DFT results

When a slab cut parallel to the (111) plane of cobalt disilicide (ca. 9 Å thick) is calculated with DFT-PBE, the work function Φ is 5.14 eV.
In the lab, Fe (Im-3m) shows a work function of 4.67 eV ((001) face). When the (001) surface of Fe [Fm-3m] (8.5 Å film) is calculated with DFT-PBEsol (remark: doubtful), the work function Φ is 5.02 eV.
Experimentally, Si (Fd-3m) has a work function of 4.7 eV (single crystal, (110) face, clean reconstructed surface). We ran rSCAN on an elemental silicon-II(110) slab (21.9 Å slab) and found that its work function Φ is 4.89 eV.
When a trigonal Li2AlGa2As(11-20) slab [#156] (6.4 Å slab) is calculated with DFT-PBEsol, the work function Φ is 4.23 eV.
In the lab, TaN (phase not stated) shows a work function of 4.3 eV (film, approximate, gate metal). When a hexagonal tantalum(III) nitride(10-10) slab [#194] (10.1 Å slab) is calculated with DFT-r2SCAN, the work function Φ is 4.46 eV.
We ran DFT-PBEsol on a monoclinic RuRh(001) slab [#12] (12.3 Å slab) and found that its work function Φ is 5.14 eV.
When an orthorhombic MoPt2(001) slab [#71] (8.3 Å slab) is calculated with DFT-PBEsol, the work function Φ is 5.52 eV.
We ran DFT-PBEsol on an orthorhombic W2MoSi6(001) slab [#21] (13.3 Å slab) and found that its work function Φ is 4.23 eV.
When the (001) surface of Hf3C2N [Immm] (9.7 Å film) is calculated with DFT-PBEsol, the work function Φ is 3.90 eV.
We ran DFT-PBE on an isolated sheet of WHfSTe3 (remark: doubtful) and found that its work function Φ is 4.80 eV.
We ran DFT-PBE on the (11-20) surface of LiYGa4 [P-6m2] (6.5 Å film) and found that its work function Φ is 4.17 eV.
We ran DFT-PBE on a slab cut parallel to the (100) plane of iridium ditelluride (thickness of about 10 Å, with substitution of the outermost Te by Se) and found that its work function Φ is 5.11 eV.
We ran DFT (LDA) on a rhombohedral Hf2CH(10-10) slab [#166] (5.7 Å slab) and found that its work function Φ is 3.74 eV.
We ran DFT-PBEsol on an orthorhombic Fe2CoNiB2(110) slab [#42] (7.2 Å slab) and found that its work function Φ is 4.32 eV.
When a NaTl-type LiZn(111) slab (10.7 Å slab) is calculated with DFT-PBE, the work function Φ is 2.81 eV.
We ran DFT-PBE on a slab cut parallel to the (010) plane of zirconium monosilicide (thickness of about 10 Å, with substitution of the outermost Zr by Pd) and found that its work function Φ is 4.96 eV.
We ran r2SCAN+rVV10 on a monoclinic LiCo2GaO4(010) slab [#12] (4.2 Å slab) and found that its work function Φ is 4.27 eV.
We ran DFT-PBEsol on a TiP-type HfAs(11-20) slab (7.5 Å slab) and found that its work function Φ is 4.19 eV.
We ran DFT (LDA) on the (010) surface of WTiSi2 [P-6m2] (4.5 Å film) and found that its work function Φ is 3.74 eV.
We ran PBE+D3(BJ) on an isolated sheet of monoclinic Zr2S2SeTe [#6] (layer number N = 1) (remark: doubtful) and found that its work function Φ is 4.95 eV.
When an orthorhombic NbMo(010) slab [#65] (9.1 Å slab) is calculated with DFT-PBEsol, the work function Φ is 4.57 eV.
When the (11-20) surface of PdNiIn3 [P3m1] (8.9 Å film) is calculated with DFT-PBEsol, the work function Φ is 4.42 eV.
We ran DFT-PBEsol on a trigonal PbGeCSi(11-20) slab [#156] (5.7 Å slab) and found that its work function Φ is 4.84 eV.
We ran DFT-PBEsol on a (111) film of Ta (about 10 Å thick, with Fe for the outermost Ta) and found that its work function Φ is 4.30 eV.
We ran DFT-r2SCAN on a tetragonal NbRuCoAl(110) slab [#99] (6.5 Å slab) and found that its work function Φ is 4.63 eV.
When a trigonal RuAl2(10-10) slab [#164] (4.9 Å slab) is calculated with DFT-PBEsol, the work function Φ is 4.46 eV.
We ran DFT-PBE on a slab cut parallel to the (11-20) plane of CoFe (thickness of about 9 Å, with substitution of the outermost Fe by Ti) (remark: doubtful: the cells may differ in a second way, such as a distortion that only some of them made, so their differences needn't come from the stated change) and found that its work function Φ is 3.62 eV.
Experiment gives FeB (Pnma) a work function of 3.6 eV. We ran DFT-PBEsol on a beta-iron monoboride(001) slab [#62] (5.9 Å slab) and found that its work function Φ is 4.81 eV.
We ran DFT (LDA) on a sheet of PbSnO2 [P4mm] (4 layers) (remark: doubtful) and found that its work function Φ is 2.40 eV.
When an orthorhombic Pt2GeSi(010) slab [#26] (12.0 Å slab) is calculated with DFT-PBEsol, the work function Φ is 4.72 eV.
We ran DFT (LDA) on an alpha′-Ag3In(111) slab [#221] (7.2 Å slab) and found that its work function Φ is 4.67 eV.
When a tetragonal TiVO4(100) slab [#119] (5.7 Å slab) is calculated with DFT-PBE, the work function Φ is 4.74 eV.